Calculated properties

Calculations on Ac4Se3STe2 (space group Cm, #8) (uniaxial ε_[010] = +1%, ε_⊥ = 0) with GGA-PBEsol yield a lowest optical phonon at the zone centre (negative if imaginary) of 39.14 cm⁻¹.
Calculations on MoSi2-type AlAu2 with HSE yield a lowest optical phonon at the zone centre (negative if imaginary) of 85.52 cm⁻¹.
With PET-MAD-S 1.6 (machine-learned potential), we obtain for MgHgTeSe (space group Cm, #8) a lowest optical phonon at the zone centre (negative if imaginary) of 20.28 cm⁻¹.
With PET-OMat-S+D3(BJ) (machine-learned potential), we obtain for Hg2AsI2 (space group P-1, #2) a lowest optical phonon at the zone centre (negative if imaginary) of 25.62 cm⁻¹.
With PET-MAD-S 1.6 (machine-learned potential), we obtain for IrTiCu6 (space group P4/mmm) a lowest optical phonon at the zone centre (negative if imaginary) of 110.8 cm⁻¹.
Experiment gives unstrained MgAl2O4 (Fd-3m) an electronic permittivity of 2.96 (square of refractive index) and a refractive index of 1.714 (at 589 nm). Calculations on MgAl2O4 spinel (space group Fd-3m) (+2.4% uniaxial strain along [111], other dimensions held) with r²SCAN yield a lowest optical phonon at the zone centre (negative if imaginary) of 256.8 cm⁻¹, a mean electronic relative permittivity of 2.920, a long-wavelength refractive index (mean over directions) of 1.709 and a birefringence (extraordinary less ordinary index) of 0.012.
With r²SCAN, we obtain for CrB-type YSi (space group Cmcm) (-1.6% uniaxial strain along [100]) a lowest optical phonon at the zone centre (negative if imaginary) of 156.0 cm⁻¹.
With GGA-PBEsol, we obtain for MgLa2SiO6 (space group I4/m) (-1.2% biaxial strain in the (001) plane) a lowest optical phonon at the zone centre (negative if imaginary) of 52.26 cm⁻¹, a mean electronic relative permittivity of 4.758, a long-wavelength refractive index (mean over directions) of 2.181 and a birefringence (extraordinary less ordinary index) of 0.048.